Formula  Space group  Case  experimental value  Theory  Result
Ba₂CuO₅C  P4̄2₁m  -  -  r²SCAN  ΔH_f -2.17 eV/atom
rock-salt barium selenide  Fm3̄m  start: HSE06  band gap = 3.6 eV  GW (G0W0 from HSE06)  calculated E_g 3.80 eV